PBEsol run on Nb4Mo3Cr (1 1 0) surface in P4/mmm, 11.2 Å slab finished: average nearest-neighbor distance = 2.667 Å, z_max − z_min of the slab's atomic positions = 8.943 Å, shortest nearest-neighbor distance = 2.518 Å
r2SCAN+D3(BJ) run on zirconium(IV) selenide (ZrSe2) in C2/m finished: theoretical largest eigenvalue gap in the neighborhood of the Fermi level = 0.556 eV, theoretical energy gap between occupied and unoccupied states = 0.556 eV [expt.: ZrSe2 (P-3m1): band gap = 1.12 eV (single crystal, optical absorption)]
rVV10 run on TaMoS3Se in R3m, neutral Se vacancy, pure-element reservoirs, 24-atom supercell finished: defect formation energy = 2.81 eV
r2SCAN run on Mg3YCu3 (0001) surface in P63/m, 4.4 Å slab finished: surface energy = 1.12 J m⁻²
r2SCAN run on LuAgTe2 (1 0 1) surface in P-421m, 7.7 Å slab finished: electron affinity χ = 3.80 eV
HSE06+D3(BJ) run on skippenite (Bi2Se2Te) in R-3m, Li substituting for Bi, 1 in 14 finished: substitution energy E_sub = 0.11 eV
HSE06 run on TiPdCuIn in F-43m, (110) surface, 6.7 Å film (remark: doubtful: it includes the strain energy of another functional's geometry) finished: surface energy = 1.61 J m⁻²
LAK run on Ca2Pd3Zn in R-3m, neutral Zn vacancy, pure-element reservoirs, 24-atom supercell (remark: doubtful: it includes the strain energy of another functional's geometry) finished: defect formation energy = 1.35 eV
r2SCAN run on NbWMo3 (1 0 0) surface in I4mm, 11.1 Å slab finished: average nearest-neighbor distance = 2.666 Å, z_max − z_min of the slab's atomic positions = 9.381 Å, shortest nearest-neighbor distance = 2.561 Å
LDA run on MgCdTeS in Cm (remark: doubtful: it includes the strain energy of another functional's geometry) finished: formation energy referenced to the Cm phases of MgCdTe2 and MgCdS2 = 48.09 meV per atom
PBEsol run on ordered Mg0.75Zn0.25O (1 0 0) surface in P4/nmm, 4.5 Å slab finished: ionisation energy = 4.10 eV
HLE16 run on plumboselite (Pb3SeO5) in Cmc21, sheet, 2 layers finished: ionisation energy = 6.33 eV
r2SCAN+D4 run on ordered In0.375Ga0.625P in Amm2, neutral P vacancy (site 2 of 5), supercell size: 32 atoms finished: total spin magnetic moment of the cell = 0.934 Bohr magnetons, maximum spin magnetic moment on a single atom = 0.098 Bohr magnetons
PBEsol run on Fe5Pt4Ni4 in P-1, Mo at the Fe position (next to 4 Fe, 3 Ni and 5 Pt), substituted fraction x = 1/10 (remark: doubtful) finished: a = 3.653 Å, lattice parameter b = 6.904 Å, c-axis length = 6.913 Å, ⟨d⟩ from the doped site to its 12 NNs = 2.627 Å, ΔV_atom/V_atom = 0.579 %
r2SCAN+rVV10 run on HfTiIr2Co2Zn2 in P-4m2 finished: density of states N(E) averaged over approximately EF ± 0.4 eV = 0.300 states/eV per atom
HSE06 run on NdBi2O4I in P4/mmm finished: net magnetization = 0.38 μB per atom